DFT results

[r²SCAN+rVV10] monoclinic LiWO2N (Cc, No. 9): volume = 10.5 Å³ per atom
[r²SCAN+rVV10] BaPoO3 (R-3c): volume = 16.8 Å³ per atom
[r²SCAN+rVV10] BaPbS2 (P4/mmm): volume = 29.4 Å³ per atom
[r²SCAN] hexagonal ordered Ge0.5Si0.5 (P-6m2, No. 187): volume = 21.3 Å³ per atom
[r²SCAN] monoclinic ordered KTa0.5Nb0.5O3 (Cm, No. 8), no spin: volume = 12.8 Å³ per atom
[optB86b-vdW] rhombohedral KNb(BO3)2 (R-3, No. 148): volume = 12.4 Å³ per atom
[r²SCAN+rVV10] orthorhombic RhOCl (Pmmn, No. 59): volume = 16.1 Å³ per atom
[r²SCAN] LiAlSi (F-43m): volume = 17.3 Å³ per atom; vs measured: volume = 17.38 Å³/atom (diffraction)
[r²SCAN] hexagonal holmium digallide (P6/mmm, No. 191): volume = 20.4 Å³ per atom; vs measured: volume = 20.51 Å³/atom (diffraction)
[r²SCAN+rVV10] tetragonal lead diselenide (I4/mcm, No. 140): volume = 26.8 Å³ per atom
[r²SCAN+rVV10] cubic Rb2LiAlCl6 (Fm-3m, No. 225): volume = 23.4 Å³ per atom
[r²SCAN+rVV10] Li3PO2S2 (P21): volume = 14.1 Å³ per atom
[r²SCAN] monoclinic NbOBrCl (C2, No. 5): volume = 23.1 Å³ per atom
[r²SCAN] orthorhombic ordered VGa0.75Al2.25 (Pmm2, No. 25): volume = 14.3 Å³ per atom
[r²SCAN+rVV10] monoclinic ordered Sr0.5Ca0.5I0.5Cl1.5 (P2_1, No. 4): volume = 28.9 Å³ per atom
[r²SCAN+rVV10] triclinic Pr2SiO4(CN2) (P-1, No. 2): volume = 13.4 Å³ per atom
[r²SCAN] rhombohedral Rb2Cd2W3O12 (R3, No. 146): volume = 18.3 Å³ per atom
[r²SCAN] tetragonal ScAlGe (I4/mmm, No. 139): volume = 17.9 Å³ per atom
[HSE] chalcopyrite NaPN2 (I-42d, No. 122): volume = 10.7 Å³ per atom; vs measured: volume = 10.78 Å³/atom (diffraction)
[r²SCAN] Mg6NiGa2 (P-62m), no spin: volume = 18.5 Å³ per atom
[r²SCAN] Eu3ErGa2 (Pmc21): volume = 28.8 Å³ per atom
[r²SCAN+rVV10] rhombohedral Cs3ScGe3Cl12 (R3m, No. 160): volume = 31.5 Å³ per atom
[r²SCAN+D4] tetragonal TiSiS4 (I-4, No. 82): volume = 23.5 Å³ per atom
[r²SCAN] orthorhombic CsZnInTe3 (Amm2, No. 38): volume = 38.2 Å³ per atom